Simulation summary

1. Bi2GeO5 (Cmc21, no. 36): r2SCAN cell volume per atom 14.7 Å³/atom [measured: volume = 14.46 Å³/atom (diffraction)]
2. scandium bismuth oxide (ScBiO3) (Pnma, no. 62): r2SCAN+D3(BJ) cell volume per atom 12.9 Å³/atom [measured: ScBiO3 (C2): volume = 13.73 Å³/atom (diffraction)]
3. barium bismuth oxide (Ba2Bi2O5) (Pnma, no. 62): MACE-MPA-0 (machine-learned potential) cell volume per atom 23.0 Å³/atom
4. BaMg6Zn4 intermetallic (P-6m2, no. 187): PBEsol cell volume per atom 21.4 Å³/atom
5. As2CaP4Sr (P1, no. 1): HSE06 cell volume per atom 22.5 Å³/atom
6. TaNb2C3 (P4/nmm): r2SCAN cell volume per atom 11.2 Å³/atom
7. manganese zinc oxide (Mn2ZnO6) (P-31m, no. 162): r2SCAN cell volume per atom 9.6 Å³/atom
8. AlB2-type CrB2 (P6/mmm): PBEsol cell volume per atom 7.4 Å³/atom [measured: volume = 7.82 Å³/atom (diffraction)]